First-principles data

We ran r²SCAN on Hf7TiO16 [P1] and found that its magnetic moment is 0.00 μB/atom. We ran r²SCAN on Gd₂Co₅B₄ [Fmmm] (remark: the magnetic order is undecided) and found that its magnetic moment is 1.24 μB/atom. We ran r2SCANh on ordered MgSnAs₀.₅P₁.₅ [C2] and found that its magnetic moment is 0.00 μB/atom. We ran r2SCAN+U on Na₂MnGeO₄ [Pc] and found that its magnetic moment is 0.00 μB/atom. We ran HSE06 on Ag₃SbO₄ [P4₁22] and found that its magnetic moment is 0.00 μB/atom. We ran PBEsol on CsCl-type OsAl and found that its magnetic moment is 0.00 μB/atom. When GdFeO3-type YTiO₃ is calculated with r2SCAN+U, the magnetic moment is 0.20 μB/atom. Experimentally, it has a saturation moment per atom of 0.168 μB (orthorhombic GdFeO3-type perovskite, single crystal, 5 K, SQUID magnetometry). We ran r²SCAN on W5Si3N [P63/mcm] and found that its magnetic moment is 0.00 μB/atom. We ran r²SCAN on HfCuGeAs [P4/nmm] and found that its magnetic moment is 0.00 μB/atom. We ran r²SCAN on 1T-LiTiS2 [P-3m1] (remark: the magnetic order is undecided) and found that its magnetic moment is 0.22 μB/atom. We ran r²SCAN on LaTiOSe₂ [C2/m] and found that its magnetic moment is 0.00 μB/atom. We ran r²SCAN on LaMg₃Ga₂ [P6/mmm] and found that its magnetic moment is 0.00 μB/atom. We ran r²SCAN on Mo₃Fe₃C [Fd3̄m] and found that its magnetic moment is 1.08 μB/atom. We ran r²SCAN on CaCdGe [P6̄2m] and found that its magnetic moment is 0.00 μB/atom. When CsCuSe₂ [Pmmm] is calculated with r²SCAN, the magnetic moment is 0.00 μB/atom. When La2Ge2Se [R-3m] is calculated with r2SCAN+D4, the magnetic moment is 0.00 μB/atom. We ran r2SCAN+rVV10 on Sc3Pd4Ge4 [Immm] and found that its magnetic moment is 0.00 μB/atom. We ran r²SCAN on KSn4Se8 [R-3m] and found that its magnetic moment is 0.00 μB/atom. When SrMgH4 [Cmc21] is calculated with r²SCAN, the magnetic moment is 0.00 μB/atom. When Ti₅Mn₇ [P3̄m1] is calculated with r²SCAN, the magnetic moment is 0.63 μB/atom. We ran rev-vdW-DF2 on Sb₄Te₃ [R3̄m] and found that its magnetic moment is 0.00 μB/atom. When Sm2O3 [C2/m] is calculated with r²SCAN (remark: 4f moments left out), the magnetic moment is 0.00 μB/atom. When ZrRu₂Au [P4/mmm] is calculated with r²SCAN, the magnetic moment is 0.00 μB/atom. We ran r²SCAN on La₂NiP [Cmcm] and found that its magnetic moment is 0.00 μB/atom. When Ir₂SnSb [Pmc2₁] is calculated with r2SCAN+rVV10, the magnetic moment is 0.00 μB/atom. We ran PBEsol on BaLaCu10 [Pmmm] and found that its magnetic moment is 0.00 μB/atom. When Mg₂MnPd₆ [Pnma] is calculated with r²SCAN, the magnetic moment is 0.00 μB/atom. We ran PBE0 on Sc₂O₃ [R3̄c] and found that its magnetic moment is 0.00 μB/atom. We ran r²SCAN on Zr₂Co₂Ga [Immm] and found that its magnetic moment is 0.31 μB/atom. We ran PBE0 on YAlO₃ [Pnma] and found that its magnetic moment is 0.00 μB/atom. When SnSi₂Te₆ [C2/c] is calculated with r2SCAN+rVV10, the magnetic moment is 0.00 μB/atom. When Cu₂InBS₄ [I4̄] is calculated with r²SCAN, the magnetic moment is 0.00 μB/atom.